DFT results

When orthorhombic zirconium dioxide (space group Pca2_1) (-3% biaxial strain in the (001) plane, other dimensions held) is calculated with GGA-PBEsol, the calculated lowest direct bandgap is 3.856 eV. In experiments on unstrained ZrO2 (monoclinic, P21/c), the smallest direct gap is 5.3 eV (electron energy loss spectroscopy).